Calculated properties

At the OFR2 level, CaInAlSe4 in I-4 (+2% biaxial strain in the (100) plane) shows a m$_{e}$* of 0.30 m_0.
At the optB88-vdW level, Ga1 In1 N1 Sb1 in P3m1 (external pressure of 6 GPa) shows an average DOS within approximately ±0.2 eV of the Fermi level of 0.291 states/eV per atom.
At the SCAN+rVV10 level, Mg4IrPtAl2 in P-6m2 (-2% biaxial strain in the (0001) plane) shows a volume per atom of 17 Å³ per atom.
At the r2SCAN meta-GGA level, Co1 Fe3 Hf4 in Pmmm shows an average DOS within approximately ±0.2 eV of the Fermi level of 0.439 states/eV per atom, a spin polarization around the Fermi energy of 55.80 % and a maximum spin magnetic moment on a single atom of 1.200 Bohr magnetons.
According to GGA-PBEsol, In4 Y1 in P2$_{1}$/m has an average DOS within approximately ±0.2 eV of the Fermi level of 0.416 states/eV per atom.
At the MACE-MPA-0+D3(BJ) (machine-learned potential) level, C1 Cl2 Er2 in P$\bar{3}$m1 shows a min. optical phonon freq. at Γ (imag. as negative) of 92.11 1/cm.
According to GGA-PBEsol, Cs2AuAs in Cmcm (on the lattice of Cs2AuSb) has a directionally averaged hole effective mass (harmonic mean) of 0.973 m_0.
When unstrained O2 Zr1 (monoclinic, P21/c) is measured, the smallest direct gap is 5.3 eV (electron energy loss spectroscopy). At the HSE06 hybrid DFT level, O2 Zr1 in Pca2$_{1}$ (biaxial ε$_{∥}$ = +1.5%, (010) plane) shows a calculated E$_{g}$ (direct) of 5.654 eV, a directionally averaged hole effective mass (harmonic mean) of 2.087 m_0, a strain energy of 5.459 meV per atom and an average in-plane stress (σ$_{xx}$ + σ$_{yy}$)/2 (tensile > 0) of 5.302 GPa.
According to HSE06 hybrid DFT, FrKLuAgCl6 in F-43m has a volume per atom of 31 Å³ per atom.
At the GGA-PBEsol level, Ca10 S1 Se1 Te8 in C222 shows a density of 3.575 g/cm^3, an average nearest-neighbour interatomic distance of 2.930 Å, a cell parameter a of 7.665 Å, a lattice constant b of 24.24 Å, a length of lattice vector c of 7.663 Å and a mean distance d$_{avg}$ of the 4 nearest atoms from the Ca site of 2.985 Å.
As measured, unstrained Ge1 La1 Mn1 (P4/nmm) has an ordered moment of 2.41 μB (for Mn, 280 K, neutron powder diffraction). At the GGA-PBEsol level, Ge1 La1 Mn1 in P4/nmm (+2% strain along [001], no Poisson relaxation) shows an average DOS within approximately ±0.2 eV of the Fermi level of 0.798 states/eV per atom, a spin polarization around the Fermi energy of -70.91 %, a maximum spin magnetic moment on a single atom of 2.022 Bohr magnetons, an E$_{MAE}$ (easy axis > 0) of 0.210 meV per atom, a magneto-crystalline anisotropy energy (MAE) per volume (positive values favour an easy axis) of 1.614 MJ/m³ and an element-resolved orbital moment for the most magnetic element of 0.015 Bohr magnetons.
According to GLLB-SC, Mg4SnTe4Se in Cm has a directionally averaged hole effective mass (harmonic mean) of 1.207 m_0.